Task: estimate the DFT-r2SCAN result for orthorhombic HZO (HfZrO4) [Pmmn] (2 + 2 superlattice).
Answer: calculated band gap Eg 4.8 eV

Q: What does DFT-PBEsol give for Nb2Ti2CN2 [Imm2]?
A: The calculated band gap Eg is 0.0 eV.

Task: estimate the RS-DDH result for Sr4SnGeO8 [C2/m].
Answer: calculated band gap Eg 5.4 eV

Q: What does HSE06+D3(BJ) give for trigonal SnTi2S5Se [P3m1] (on the lattice of Hf2SnS5Se)?
A: The calculated band gap Eg is 0.8 eV.

Q: What does DFT-HSE06 give for CsHO [Cmc21] (on the lattice of RbHO)?
A: The calculated band gap Eg is 5.3 eV.

Task: estimate the DFT-PBEsol result for tetragonal BaCs2Cl2Br2 [I4/mmm] (on the lattice of Cs2PbCl2Br2).
Answer: calculated band gap Eg 4.4 eV

Task: estimate the DFT-HSE06 result for CdO [I4/m].
Answer: calculated band gap Eg 1.6 eV
As measured, CdO (Fm-3m) has an optical gap of 2.3 eV (undoped).

Task: estimate the DFT-PBEsol result for monoclinic Hg2Pb4Se3Te3 [Cm].
Answer: calculated band gap Eg 0.0 eV

Q: What does HISS give for rhombohedral Sc2CF2 [R-3m] (+1.5% biaxial strain in the (0001) plane)?
A: The calculated band gap Eg is 2.4 eV.

Task: estimate the DFT-HSE06 result for CuIr3 [Cmmm].
Answer: calculated band gap Eg 0.0 eV

Q: What does DFT-r2SCAN give for cubic tantalum aluminum silicide (Ta6AlSi) [Pm-3]?
A: The calculated band gap Eg is 0.0 eV.

Q: What does DFT (LDA) give for monoclinic Bi3SbSSeTe4 [Cm]?
A: The calculated band gap Eg is 0.6 eV.

Q: What does DD-r²SCANH give for orthorhombic magnesium tungstate (MgWO4) [Cmcm]?
A: The calculated band gap Eg is 7.7 eV.
When MgWO4 (P2/c) is measured, the optical gap is 4.17 eV (at an unstated temperature, by ultraviolet–visible spectroscopy, on a sample made by solid-state reaction).

Task: estimate the PBE0 result for monoclinic calcium magnesium selenide (CaMg5Se6) [C2/m] (+0.5% biaxial strain in the (100) plane).
Answer: calculated band gap Eg 3.7 eV

Q: What does vdW-DF2 give for B2 RuTi (+4.5% shear strain between [001] and [110])?
A: The calculated band gap Eg is 0.0 eV.
As measured, unstrained RuTi (B2, Pm-3m) has a band gap of 0 eV (a metal, no gap).

Q: What does r²SCAN+D3(BJ)-ATM give for B2 RuV (+3% biaxial strain in the (110) plane)?
A: The calculated band gap Eg is 0.0 eV.
In experiments on unstrained RuV (CsCl type, Pm-3m), the band gap is 0 eV (a metal, no gap).

Task: estimate the SCAN0 result for orthorhombic scandium indium nitride (ScIn2N3) [Imm2].
Answer: calculated band gap Eg 2.9 eV

Task: estimate the HSEsol result for magnesium aluminate spinel [Fd-3m] (-1.5% uniaxial strain along [111]).
Answer: calculated band gap Eg 7.1 eV

Task: estimate the HSEsol result for rhombohedral Ga2In2PAs3 [R3m].
Answer: calculated band gap Eg 0.5 eV

Q: What does PBEsol+DMFT give for rhombohedral intermetallic MnCo2Zn4 [R-3m] (on the lattice of MnCo2Al4)?
A: The calculated band gap Eg is 0.0 eV.

Task: estimate the r²SCAN0 result for orthorhombic CdMgY2Cs2Se6 [Amm2].
Answer: calculated band gap Eg 4.3 eV

Q: What does rMS-RPBEl give for hexagonal intermetallic SrPt2Al9 [P6/mmm]?
A: The calculated band gap Eg is 0.0 eV.

Task: estimate the DFT-r2SCAN result for tetragonal MoFr2OI5 [I4mm] (-4.5% uniaxial strain along [110], other dimensions held) (remark: not the ground state).
Answer: calculated band gap Eg 0.9 eV

Q: What does HSE12s give for trigonal diphosphorus triselenide (P2Se3) [P-3m1] (on the lattice of As2Se3)?
A: The calculated band gap Eg is 0.4 eV.